chalcopyrite CuGaS2 (I-42d), -3% uniaxial strain along [110] | PET-OMat-S (machine-learned potential) (remark: without LO-TO splitting) | highest optical phonon frequency at Γ: 350 cm^-1; vs experimental value: unstrained CuGaS2 (chalcopyrite, I-42d): highest zone-centre phonon 372 cm⁻¹ (Raman spectroscopy)
rhombohedral Cd5Sn3Se8 (#166), +3% (0001) biaxial strain | DFT-HSE06 | N(E) within ~0.4 eV of E_F: 0.122 states/eV per atom | elastic strain energy: 12.51 meV per atom | avg. in-plane stress (+ = tension): 2.643 GPa
Ti3InN (Pm-3m) | DFT (LDA) | V/N: 14 Å^3/atom
orthorhombic AgAuSn8 (#21), +2% (100) biaxial strain | DFT-r2SCAN (remark: without LO-TO splitting) | highest optical phonon frequency at Γ: 128 cm^-1
orthorhombic CsPbBr3 (Pnma) | DFT-PBEsol | computed E_gap: 2.8 eV
tetragonal Fe2CrCSn (#123) | PET-OMat-S (machine-learned potential) | K_0: 129 GPa
2H-barium nickelate | DFT (LDA) | V/N: 12 Å^3/atom; vs experimental value: volume 13.20 Å³/atom (diffraction)
Mo2PtAu (Cmmm) | DFT (LDA) | N(E) within ~0.2 eV of E_F: 0.891 states/eV per atom | mean Fermi velocity ⟨v_F⟩: 3.792 10⁵ m/s
orthorhombic B4PAs2Sb (#25) | MS1 | V/N: 14 Å^3/atom
tetragonal CaMgW2O8 (#82) | DFT-PBEsol | V/N: 12 Å^3/atom
orthorhombic ordered Zr3Mo0.5W1.5 (#38) | PBEsol+DMFT | highest long-lived on-site d-electron moment in the paramagnetic (PM) phase: 0.201 μB | maximum instantaneous local moment of a d shell: 1.769 μB | QP mass enhancement: 1.022
tetragonal NaCuC2 (#123), +2% (110) biaxial strain | DFT-PBEsol (remark: without LO-TO splitting) | highest optical phonon frequency at Γ: 1907 cm^-1
orthorhombic nickel germanide (#62), [001] axis strained uniaxially by -2% | DFT (LDA) | N(E) within ~0.2 eV of E_F: 0.270 states/eV per atom | elastic strain energy: 2.149 meV per atom | uniaxial tensile stress (negative in compression): -2.704 GPa
hexagonal ZrTiSi (#189) | PBEsol+DMFT | computed E_gap: 0.0 eV
tetragonal ordered BeS0.5Se0.5 (#122), at 16 gigapascals | DFT-HSE06 | computed E_gap: 3.4 eV
orthorhombic Y2GeO5 (yttrium oxyorthogermanate) (#36), (001)-plane biaxial strain: +2%, cell clamped out of plane | SCAN0 | computed E_g (direct): 4.918 eV
D03 Fe3Ga (#225), at 4 gigapascals | PET-OMat-S (machine-learned potential) (remark: without LO-TO splitting) | highest optical phonon frequency at Γ: 288 cm^-1
InGaV2O8 (C2/m) | PBEsol+U | K_0: 92 GPa
tetragonal SNF (#114), at 1 gigapascals | HSE06+D3(BJ) (remark: without LO-TO splitting) | highest optical phonon frequency at Γ: 1214 cm^-1
white tin (tin), [100] axis strained uniaxially by +1.5% | MS-B86bl | N(E) within ~0.2 eV of E_F: 0.467 states/eV per atom | mean Fermi velocity ⟨v_F⟩: 13.01 10⁵ m/s
trigonal KNaTiF6 (#149), (10-10)-plane biaxial strain: +3%, cell clamped out of plane | DFT-HSE06 | computed E_gap: 7.2 eV
tetragonal MoIr5Al4 (#123) | DFT-HSE06 | computed E_gap: 0.0 eV
tetragonal Ti4NbCo5 (#123) | AM05 | computed E_gap: 0.0 eV
rhombohedral Ge (germanium) (#166) | LAK | computed E_gap: 0.0 eV
rhombohedral RbIrSe2 (#160) | DFT-PBEsol | lowest optical phonon frequency at Γ (imaginary shown as negative): 72.02 cm^-1
hexagonal MgZn5 (#189) | DFT-PBEsol | density ρ: 6.306 g/cc | average nearest-neighbour interatomic distance: 2.639 angstrom | cell length a: 5.050 angstrom | unit-cell parameter c: 4.187 angstrom | mean Zn-site bond distance (CN = 12): 2.799 angstrom
tetragonal ordered Na2Se0.5S0.5 (#123) | N12 | V/N: 24 Å^3/atom
B2 RhAl (Pm-3m), +1% biaxial strain in the (111) plane | optPBE-vdW | V/N: 14 Å^3/atom
YAlSi (P-6m2) | DFT-r2SCAN | V/N: 20 Å^3/atom; vs experimental value: YAlSi (Cmcm): volume 19.57 Å³/atom (diffraction)
tetragonal Zr4AgGa (#97), -2.4% axial strain along [100] at fixed cross-section | DFT-r2SCAN | N(E) within ~0.2 eV of E_F: 1.012 states/eV per atom | elastic strain energy: 6.012 meV per atom | uniaxial tensile stress (negative in compression): -3.921 GPa
monoclinic Na2LiN9 (#12) | SevenNet-l3i5 (machine-learned potential) | polycrystalline transverse sound velocity: 2.115 km/s | θ_D from elastic constants: 296.0 K
MgCd2Pd3Zn2 (Immm) | DFT-PBEsol | V/N: 16 Å^3/atom